Computed values

At the DFT-r2SCAN level, Li2CaCdCl6 (R3) shows a r2SCAN gap without the coupling of 4.97 eV.
According to DFT-HSE06, C5H5Br2N (Pca21) has a calculated least direct gap of 3.59 eV and a calculated band gap with spin-orbit coupling of 3.51 eV.
According to DFT-r2SCAN, copper germanide (P63/mmc) has a formation energy of 0.02 eV per atom.
At the r2SCAN+U+rVV10 level, Li4MnBr6F (F-43m) shows a magnetic moment of 0.33 μB per atom.
According to DFT-r2SCAN, Rh2InGa (P4/mmm) has a permittivity at 633 nm (ε1) of 1.0 and a permittivity at 633 nm (ε2) of 14.
According to r2SCAN+U, BaSr2FeO5 (Immm) has an elastic constant (C11) of 185 GPa, an elastic constant (C12) of 60.5 GPa, an elastic constant (C13) of 75.3 GPa, an elastic constant (C22) of 198 GPa, an elastic constant (C23) of 55.8 GPa and an elastic constant (C33) of 204 GPa.
According to r2SCAN+U+rVV10, RbCuCoCl4 (P21/m) has a formation energy of -1.22 eV per atom.
In experiments on In0.75Ga0.25As (alloy, F-43m), the band gap is 0.57 eV (12 K, band-to-band photoluminescence peak). At the r2SCAN+SOC level, luzonite-type In3GaAs4 (P-43m) shows a r2SCAN gap with the coupling of 0.18 eV.